First-principles data

mTASK gives tetragonal Lu₂CrAlO₆ (No. 123) (remark: not the ground state) an effective mass of electrons of 0.59 m_0. PBEsol predicts that B5PAs2Sb2 (I-4m2) has a directionally averaged hole effective mass (harmonic mean) of 0.230 m_0, a Voigt–Reuss–Hill shear modulus of 109.6 GPa, a VRH-averaged elastic modulus E of 256.0 GPa, an elastic tensor component C11 of 289.0 GPa and an elastic tensor component C12 of 24.43 GPa. LDA gives monoclinic Ir₂SnPb₇ (No. 8) an average DOS within approximately ±0.2 eV of the Fermi level of 0.436 states/eV per atom. B3LYP predicts that orthorhombic In₅GaP₅Sb (No. 25) has a calculated direct band gap of 1.040 eV. PET-MAD-S 1.6+D3(BJ) (machine-learned potential) predicts that tetragonal ordered In₀.₈₇₅Ga₀.₁₂₅Sb (No. 115) (uniaxial strain ε = -0.8% along [110]) has a cell volume per atom of 33.6 Å3/atom. PBEsol gives monoclinic LiIn₂Se₃I (No. 8) an effective mass of electrons of 0.19 m_0. HSE06+D3 gives triclinic C₉H₅N (No. 2) a cell volume per atom of 11.5 Å3/atom. When C9H5N (P-1) is measured, the volume is 11.57 Å³/atom (173 K, diffraction). optB86b-vdW gives Cu3Se2 (R32) an average DOS within approximately ±0.2 eV of the Fermi level of 0.827 states/eV per atom. LMBJ predicts that rhombohedral Ba₃Sc₄O₉ (No. 148) has a calculated direct band gap of 4.997 eV. r2SCAN gives CrMn2Co (Fm-3m) (+1.6% biaxial strain in the (110) plane) a cell volume per atom of 13.2 Å3/atom. SevenNet-l3i5 (machine-learned potential) gives trigonal PtAgB₂F₈ (No. 164) a cell volume per atom of 14.4 Å3/atom. PBEsol predicts that tetragonal Ti₅WIr₄ (No. 123) has a calculated band gap E_g of 0.00 eV.